DFT results

At the DFT (r2SCAN) level, Ca5MgTi6O18 (P3) shows a V/N of 11.2 Å³ per atom. According to DFT (r2SCAN), LiIr2Si (No. 225) has a V/N of 12.0 Å³ per atom. According to DFT (r2SCAN), lanthanum sulfide bromide (No. 14) has a V/N of 30.1 Å³ per atom. According to r2SCAN+rVV10, Cu2ZrTeI4 (No. 79) has a V/N of 30.8 Å³ per atom. At the r2SCAN+rVV10 level, kesterite CZTS shows a V/N of 19.6 Å³ per atom. Measurements on Cu2ZnSnS4 (I-4) find a volume of 20.02 Å³/atom (293 K, diffraction). At the r2SCAN+rVV10 level, TlOBr (No. 59) shows a V/N of 22.9 Å³ per atom. According to DFT (r2SCAN), CoRuS4 (P21/c) has a V/N of 14.6 Å³ per atom. According to r2SCAN+rVV10, InHf2N3 (No. 166) has a V/N of 14.1 Å³ per atom. At the DFT (r2SCAN) level, MgAuO2 (R-3m) shows a V/N of 12.1 Å³ per atom. According to r2SCAN+rVV10, magnesium scandium sulfide (No. 10) has a V/N of 20.0 Å³ per atom. When MgSc2S4 (Fd-3m) is measured, the volume is 21.43 Å³/atom (diffraction). According to DFT (r2SCAN), magnesium iodate (No. 4) has a V/N of 14.9 Å³ per atom. At the DFT (r2SCAN) level, SrNiCd2 (No. 63) shows a V/N of 22.9 Å³ per atom. At the DFT (r2SCAN) level, LaPd2Pt (No. 123) shows a V/N of 18.6 Å³ per atom. According to DFT (PBEsol), LaCoSi2 (Cmcm) has a V/N of 17.4 Å³ per atom. According to r2SCAN+U, Na2LiCoF6 (No. 162) has a V/N of 12.3 Å³ per atom. According to DFT (r2SCAN), Al2Zr3Te8Cl2 (P-3m1) has a V/N of 33.1 Å³ per atom. At the DFT (PBE) level, NaVWO6 (R3) shows a V/N of 12.4 Å³ per atom. According to DFT (r2SCAN), SrRu2Sb2 (No. 139) has a V/N of 22.7 Å³ per atom. At the DFT (PBEsol) level, ZrTi2 (P6/mmm) shows a V/N of 18.6 Å³ per atom. According to DFT (r2SCAN), strontium digallide (No. 141) has a V/N of 25.1 Å³ per atom. According to r2SCAN+rVV10, Sn4Bi3 (No. 166) has a V/N of 30.7 Å³ per atom. At the DFT (r2SCAN) level, K4CdP2 (No. 166) shows a V/N of 36.1 Å³ per atom. At the r2SCAN+D4 level, HgICl (No. 59) shows a V/N of 33.7 Å³ per atom. According to r2SCAN+rVV10, cubic K2LiAlF6 has a V/N of 11.7 Å³ per atom. In experiments on it, the volume is 12.06 Å³/atom (diffraction).